First-principles data

We ran r²SCAN+D4 on GaTe (space group R3m, No. 160) and found that its enthalpy of formation is -0.4 eV atom⁻¹. When GaTe (C2/m) is measured, the formation enthalpy is -78.8 kJ/mol (298 K, calorimetry).

When PtCo3Ge2Si2 (space group Pm) is calculated with PET-OMat-S (machine-learned potential), the enthalpy of formation is -0.4 eV atom⁻¹.

When Ti2Ge (space group Fd-3m, No. 227) is calculated with DFT-LDA (remark: doubtful: it includes the strain energy of another functional's geometry), the enthalpy of formation is -0.1 eV atom⁻¹.

We ran DFT (PBEsol) on PbGaV6 (space group Pm-3, No. 200) and found that its enthalpy of formation is 0.0 eV atom⁻¹.

When LiScO2 (space group I41/amd) is calculated with DFT (PBEsol), the enthalpy of formation is -3.1 eV atom⁻¹.

We ran DFT (PBE) on NbVO4 (space group Imm2, No. 44) and found that its enthalpy of formation is -2.5 eV atom⁻¹.

We ran DFT (PBE) on CsCl-type RuTi and found that its enthalpy of formation is -0.8 eV atom⁻¹. Measurements on it find a formation enthalpy of -154 kJ/mol (by calorimetry).

When FeB5Si4 (space group R3m, No. 160) is calculated with DFT (PBE), the enthalpy of formation is 0.3 eV atom⁻¹.